Simulation summary

hexagonal NiSe, at 2.5 GPa by SCAN -> volume 14.7 Å³ per atom [lab value: NiSe (P63/mmc) at ambient pressure: volume 15.51 Å³/atom (diffraction)]